Simulation summary

MgZnGe2O6 (No. 146), point defect In_Ge (site 1 of 2), substituted fraction x = 1/8
functional: LDA
net spin moment of the cell: 1 μB
largest spin moment on one atom: 0.055 μB

distrontium nitride (No. 166)
functional: LDA
remark: doubtful: it includes the strain energy of another functional's geometry
formation energy: -1.00 eV per atom

Ge2Si3C3Sn2 (No. 156), neutral point defect Li_i, 30-atom host supercell
functional: PBEsol
largest shift of a host atom: 0.126 Å

TaWMo2Se8 (No. 25), neutral point defect W_Mo (site 2 of 2), 24-atom host supercell
functional: PBE+D3(BJ)
mean outward shift of the defect site's first shell of neighbours: 0.002 Å
largest shift of a host atom: 0.006 Å

wurtzite cadmium monosulfide (No. 186), (10-10) slab, thickness t = 14.6 Å
functional: r²SCAN
theoretical band gap: 1.79 eV
lab value: bulk CdS (P63mc): band gap 2.4 eV (295 K)

HfTa4NbN6 (Cm)
functional: r²SCAN
density of states within about 0.4 eV of the Fermi level: 0.314 states/eV per atom

Al2Ga3As5 (No. 8), point defect Sn_Al (site 2 of 2), substituted fraction x = 1/6
functional: SevenNet-0+D3(BJ) (machine-learned potential)
substitution energy: 0.87 eV

GaAl2N3 (No. 36)
functional: rSCAN
theoretical band gap: 3.95 eV
lab value: GaAl2N3 (alloy, P63mc): band gap 4.87 eV (film, optical transmittance and reflectance)

vanadium(IV) fluoride, point defect O_F (1-fold site) in a sheet, 12.5% O doping
functional: LDA
net spin moment of the cell: 1 μB
largest spin moment on one atom: 0.780 μB

Zn2SnSiN4 (No. 7)
functional: PBEsol
electron effective mass: 0.19 electron masses

CaPd2As2 (No. 139), neutral point defect v_Pd, 25-atom simulation cell, with respect to the elemental phases
functional: PET-MAD-S 1.6 (machine-learned potential)
formation energy: 0.41 eV

SnF2 (Fm-3m), (111) surface, 6.7 Å film
functional: PBEsol
ionization energy: 5.51 eV

PtSeTe (No. 164)
functional: PET-OMAD-S (machine-learned potential)
volume: 21.9 Å³ per atom

hafnium(IV) oxide (No. 137), (100) slab, thickness t = 10.8 Å
functional: HSE06@PBE
theoretical smallest direct gap: 5.533 eV
lab value: bulk HfO2 (phase not stated): smallest direct gap 5.9 eV

AlIn2GaO6 (No. 146)
functional: PBE
volume: 11.0 Å³ per atom

In3AlGa2N6 (No. 8)
functional: r²SCAN
electron effective mass: 0.13 electron masses